alpha-quartz SiO2 (P3221) | PBE+D3(BJ) | theoretical band gap 5.9 eV [experiment: band gap = 9.0 eV (quartz, approximate)]
Ta2O5 (Cmmm), (010) surface, 13.0 Å film | GGA-PBEsol | electron affinity 4.8 eV [experiment: Ta2O5 (phase not stated): electron affinity = 3.3 eV]
GeS (R3m), neutral S vacancy, 32-atom cell, S-rich | RPBE (remark: doubtful: it includes the strain energy of another functional's geometry) | formation energy 1.2 eV
C (Fmmm), sheet, 1 layer | LAK | work function 4.2 eV [experiment: C (graphene, P63/mmc): work function = 4.6 eV (monolayer)]
CsCl-type VFe(110) slab, film thickness 6.0 Å | r²SCAN (remark: doubtful) | density of states within about 0.2 eV of the Fermi level 0.843 states/eV per atom | spin polarisation near the Fermi level -29.77 % | largest spin moment on one atom 2.201 μB
ordered TiSi₀.₇₅Ge₀.₂₅ (#10), Ta dopant on a Ti site (site 1 of 2), 25% Ta doping | GGA-PBE | density of states within about 0.4 eV of the Fermi level 0.584 states/eV per atom
Ca₆O₄SeS (#164), neutral vacancy on the Ca sublattice (next to 3 O and 3 S), 36 atoms per supercell, pure elements as reference | GGA-PBEsol | formation energy 5.4 eV
hexagonal cadmium sulphide(112̄0) slab, film thickness 4.1 Å | GGA-PBE | ionization potential 6.1 eV [experiment: CdS (P63mc): ionisation energy = 7.26 eV (photoemission)]
chalcopyrite silver thiogallate(110) slab, film thickness 4.1 Å | GGA-PBE | electron affinity 3.9 eV
ZnInAlS₄ (#160), Sn dopant on an In site, 1 out of 4 | PBE+D3(BJ) (remark: doubtful: it includes the strain energy of another functional's geometry) | substitution energy 0.8 eV
ordered In₀.₅Ga₀.₅N (#115) | SevenNet-l3i5 (machine-learned potential) | bulk modulus 147 GPa
Ba₂TaSnO₆ (#123) | GGA-PBEsol | density of states within about 0.4 eV of the Fermi level 0.168 states/eV per atom | shear modulus (Hill average) 79.94 GPa | Young's modulus (Hill average) 200.5 GPa | elastic constant C11 301.8 GPa | elastic constant C12 83.05 GPa | elastic constant C13 65.47 GPa
ordered Sn₀.₅Ge₁.₅SiN₄ (#6), Ga dopant on a Si site (site 1 of 2), 1 out of 4 | rSCAN | theoretical widest gap near the Fermi level 2.219 eV | theoretical gap between filled and empty levels 0.000 eV
gallium phosphate(100) slab (#82), film thickness 7.4 Å | HSE06@PBE | ionization potential 9.9 eV
sodium peroxide (#157), N dopant on an O site (site 1 of 2), 1 out of 18 | r²SCAN | theoretical widest gap near the Fermi level 1.204 eV | theoretical gap between filled and empty levels 0.000 eV
Ga₅AlAs₆ (#156), Zn dopant on a Ga site (site 2 of 5), 1 out of 15 | PET-OMat-S+D3(BJ) (machine-learned potential) | substitution energy 0.5 eV